Experiment gives CdTe (F-43m) a volume of 34.01 Å³/atom (diffraction). When cinnabar-type CdTe is calculated with PBE, the mean atomic volume is 31.9 A^3/atom.